Computed values

Within HSE06 hybrid DFT, trigonal CaBi₂O₆ [P-31m] (temperature: 300) is found to have a κL along c at room temperature (HSE06, phonon BTE) of 3.41 W m⁻¹ K⁻¹. Within HSE06 hybrid DFT, calcite-type indium(III) borate (temperature: 300) is found to have a κL along c at room temperature (HSE06, phonon BTE) of 16.06 W m⁻¹ K⁻¹. Within HSE06 hybrid DFT, orthorhombic MgZn₂S₃ [Cmc2₁] (temperature: 300) is found to have a κL along c at room temperature (HSE06, phonon BTE) of 16.72 W m⁻¹ K⁻¹. triclinic Al₂Sn₄O₁₁ [P-1] (temperature: 300) was studied in HSE06 hybrid DFT, where its κL along c at room temperature (HSE06, phonon BTE) equals 12.61 W m⁻¹ K⁻¹. Within HSE06+D3, chalcopyrite zinc germanium diphosphide [I-42d] (temperature: 300) is found to have a κL along c at room temperature (HSE06, phonon BTE) of 48.73 W m⁻¹ K⁻¹. Experiment gives it a thermal conductivity of 36 W/(m K) (along c, 300 K). trigonal Ca₄Bi₂O₉ [P-3c1] (temperature: 300) was studied in HSE06 hybrid DFT, where its κL along c at room temperature (HSE06, phonon BTE) equals 5.02 W m⁻¹ K⁻¹. Within HSE06 hybrid DFT, rhombohedral Sr₂SeS [R-3m] (temperature: 300) is found to have a κL along c at room temperature (HSE06, phonon BTE) of 6.39 W m⁻¹ K⁻¹. Within HSE06 hybrid DFT, monoclinic HgCdO₂ [C2/m] (temperature: 300) is found to have a κL along c at room temperature (HSE06, phonon BTE) of 12.46 W m⁻¹ K⁻¹. Within HSE06 hybrid DFT, β-calcium tetraborate (temperature: 300) is found to have a κL along c at room temperature (HSE06, phonon BTE) of 10.23 W m⁻¹ K⁻¹. Within HSE06 hybrid DFT, tetragonal AgAl₃As₂Te₂ [P-4m2] (temperature: 300) is found to have a κL along c at room temperature (HSE06, phonon BTE) of 1.49 W m⁻¹ K⁻¹. Within HSE06 hybrid DFT, CuInTe2 [I-42d] (temperature: 300) is found to have a κL along c at room temperature (HSE06, phonon BTE) of 6.99 W m⁻¹ K⁻¹. Measurements on it find a thermal conductivity of 4.9 W/(m K) (chalcopyrite, 300 K). Within HSE06 hybrid DFT, MgCd2Te3 [Imm2] (temperature: 300) is found to have a κL along c at room temperature (HSE06, phonon BTE) of 5.53 W m⁻¹ K⁻¹.